DFT results

| compound | symmetry | system | method | remark | result | observed |
|---|---|---|---|---|---|---|
| cubic Pb$_4$PoTe$_3$ | Pm-3m | - | r2SCAN+rVV10 | - | volume 34.7 Å³ per atom | - |
| tetragonal CaPbSe$_3$Sr | I4mm | temperature: 600, bands: hse06, carriers: electrons, doping: 19 | strained cells' levels (r2SCAN, without spin-orbit coupling) | - | electrons' deformation potential 3.8 eV | - |
| tetragonal Al$_2$BeCaGd$_2$O$_{12}$Si$_2$ | I4$_1$/acd | - | r²SCAN | - | shear modulus 107 GPa; Young's modulus 268 GPa | - |
| trigonal Mn$_2$NaTe$_3$ | P-3m1 | - | r²SCAN | - | density 5.40 g/cm³; energy above competing phases 33 meV/atom; cohesive energy 3.06 eV/atom; states at Fermi level 0.38 per eV per atom | - |
| orthorhombic O$_4$RuTl$_2$ | Pnma | - | r2SCAN+U | - | density 7.10 g/cm³; energy above competing phases 139 meV/atom | - |
| tetragonal Co$_2$SnTeZr$_2$ | P-4m2 | - | r2SCAN+rVV10 | - | shear modulus 84 GPa; Young's modulus 212 GPa | - |
| tetragonal Be$_2$Nb$_5$Si | I4/mcm | - | PBEsol | - | net moment 0.00 μB per atom | - |
| monoclinic Ga$_2$GeO$_5$ | P2/m | - | HSE06 | - | lattice thermal conductivity along a at 300 K by the Boltzmann equation in HSE06 8.71 W/(m K); lattice thermal conductivity along b at 300 K by the Boltzmann equation in HSE06 21.85 W/(m K); lattice thermal conductivity along c at 300 K by the Boltzmann equation in HSE06 7.61 W/(m K); free path beyond which half of the heat is carried at 300 K by the Boltzmann equation in HSE06 53.7 nm; mean lattice thermal conductivity with one isotope of each element at 300 K by the Boltzmann equation in HSE06 13.01 W/(m K); share of the heat-carrying phonons' scattering that is by four-phonon collisions at 300 K by the Boltzmann equation in HSE06 3.6 % | - |
| Hf2BeB | Amm2 | (001) surface | r²SCAN | - | surface energy 1.79 J/m² | - |
| orthorhombic AlTi$_3$V$_5$ | Imm2 | - | r²SCAN | - | largest atomic moment 1.67 μB; magnetisation 0.00 T; size of the spin polarisation at Fermi level 0.00 % | - |
| Ni4Zn3Al | I4/mmm | spin-orbit: if heavy | phonons alone in r2SCAN, at 300 K | - | phonon-limited resistivity at 300 K 4.76 μΩ cm; mean free path of electrons at 300 K in r2SCAN, with any correction for spin-orbit coupling 23.7 nm | - |
| Ca2SiSe4 | Pnma | - | HSEsol | - | net moment 0.00 μB per atom | - |
| LiFeP | P4/nmm | - | r²SCAN | - | density 3.71 g/cm³; energy above competing phases -38 meV/atom; cohesive energy 3.81 eV/atom; states at Fermi level 0.11 per eV per atom | - |
| triclinic NiO$_8$V$_3$ | P1 | - | Boltzmann equation in r2SCAN+U | without scattering by spins | ratio of the best direction's lattice thermal conductivity to the worst's at 300 K by the Boltzmann equation in r2SCAN+U 1.29; lattice thermal conductivity in its worst direction at 300 K by the Boltzmann equation in r2SCAN+U 4.26 W/(m K); mean lattice thermal conductivity in r2SCAN+U at 300 K 4.80 W/(m K) | - |
| GaSiTe | R-3m | - | HSE06 with spin-orbit coupling | - | computed band gap 1.07 eV | - |
| rhombohedral Cr$_3$Ga$_2$O$_{12}$ | R-3 | temperature: 300 | Boltzmann equation in r2SCAN | - | mean lattice thermal conductivity in r2SCAN at 300 K 1.12 W/(m K); lattice thermal conductivity in its worst direction at 300 K by the Boltzmann equation in r2SCAN 1.06 W/(m K); ratio of the best direction's lattice thermal conductivity to the worst's at 300 K by the Boltzmann equation in r2SCAN 1.08; mean width of the phonons, as a share of their frequency, at 300 K by the Boltzmann equation in r2SCAN 7.28 %; share of the lattice thermal conductivity that is tunnelling between modes at 300 K by the Boltzmann equation in r2SCAN 62.23 % | - |
| tetragonal AlBe$_{16}$Li$_3$Pd$_4$ | I-42m | - | r²SCAN | - | bulk modulus 128 GPa | - |
| marshite (cuprous iodide) | - | (110) surface plane | r2SCAN+rVV10 | - | surface energy 0.27 J/m² | - |
| ZrNbRu4InSn | P4/mmm | - | r2SCAN+rVV10 | - | energy of formation -0.52 eV per atom | - |
| trigonal BaMgP$_2$Zn | P3m1 | carriers: electrons | PBEsol, with HSE06's band energies | - | acoustic phonons' share of the electrons' resistance, to the nearest 5% 15 %; electrons' density-of-states mass on HSE06's bands 1.31 mₑ | - |
| cubic pyrochlore lead pyrotantalate | - | - | r2SCANh, of the electrons alone, at long wavelengths | - | birefringence 0.000; refractive index 2.405 | - |
| monoclinic KNbSe$_2$ | P2$_1$/m | - | r2SCAN+rVV10 | - | volume 23.0 Å³ per atom | KNbSe2 (P63/mmc): volume 22.34 Å³/atom (diffraction) |
| monoclinic AsInSe$_3$ | C2/m | - | r2SCAN+rVV10 | - | volume 24.9 Å³ per atom | - |
| monoclinic BaCdTe$_2$ | P2$_1$/c | - | HSE06 | - | energy of formation -1.26 eV per atom | - |